First-principles data

Calculations on TaMo2SbN2 [P4mm] with PBEsol (remark: without LO-TO splitting) yield a maximum zone-center phonon frequency (no LO-TO splitting) of 552 1/cm.

With vdW-DF-cx, we obtain for a sheet of rhombohedral BN (2L) a calculated direct band gap of 4.311 eV. Experimentally, BN (hexagonal layered, P63/mmc) has a smallest direct gap of 6.36 eV (film, 300 K, photocurrent excitation spectroscopy).

With rev-vdW-DF2, we obtain for ScSnSbTe4 [R3m, No. 160] a ΔEf of -0.56 eV/atom.

Calculations on a sheet of ordered GaSe0.25S0.75 [Cm, No. 8] (thickness 1 layer) with PBE+D3(BJ) (remark: doubtful) yield an E_vac − E_CBM of 3.95 eV.